Crystal & Space group & Functional & Result & experiment \\
\hline
Ga3Al & P4/mmm & LDA & volume 16.8 Å³/atom & - \\
MgTa2O6 & P42/mnm & GGA-PBE & calculated bandgap 2.89 eV & optical gap = 4.28 eV (at an unstated temperature, from the absorption edge in transmission, on a single crystal) \\